compound	space group	system	method	remark	result	experimental value
In3AuCo	No. 156	pressure: 9 GPa	r²SCAN	-	unit-cell edge length a 4.398 Å; unit-cell parameter c 5.421 Å; density 10.97 g/cm^3; average nearest-neighbour interatomic distance 2.637 Å; minimum first-shell coordination distance d_min of In 2.581 Å; d_max from In to its first coordination shell 2.981 Å	-
BiSbTe	No. 12	pressure: 1 GPa	HSE06+D3(BJ)	-	computed E_gap 0.00 eV	-
AlSiCN	No. 156	-	r²SCAN	-	formation energy per atom -0.99 eV per atom	-
SrAl2O4	Pnma	at 2.5 GPa	vdW-DF3-opt1	-	average volume per atom 10.1 Å^3/atom	SrAl2O4 (P21) at ambient pressure: volume 13.71 Å³/atom (diffraction)
Hf2N	No. 141	in the unit cell of Ti2N	HSE	without LO-TO splitting	top zone-centre optical mode 785 cm⁻¹	-
NaHgSe	C2/m	-	r2SCAN+rVV10	-	average volume per atom 27.0 Å^3/atom	-
Au2Pt4CdMg5	No. 139	-	MS0	-	density of states within about 0.4 eV of the Fermi energy 0.245 states/eV per atom; energy relative to the composition-weighted average of Mg3Pt2Au and Cd3Pt2Au in their P4/mmm forms 3.011 meV/atom	-
Sc2Se3	Immm	+1% uniaxial strain along [010]	HSE	-	computed direct band gap 2.218 eV	unstrained Sc2Se3 (Fddd): band gap 2.13 eV
BaNa4As2	No. 166	-	WC	-	average electron effective mass 0.08 m_e	-
MgBaPF	No. 129	-	GGA-PBEsol	-	formation energy per atom -2.09 eV per atom	-
InRh2Fe	No. 225	-	MACE-MPA-0 (machine-learned potential)	-	lowest zone-center optical phonon frequency (negative if imaginary) 142.8 cm⁻¹	-
Hg2Zn3S2Te3	R3m	-1% biaxial strain in the (10-10) plane	HSE	-	strain energy 1.604 meV/atom; average of the two in-plane principal stresses (tension taken as positive) -0.908 GPa	-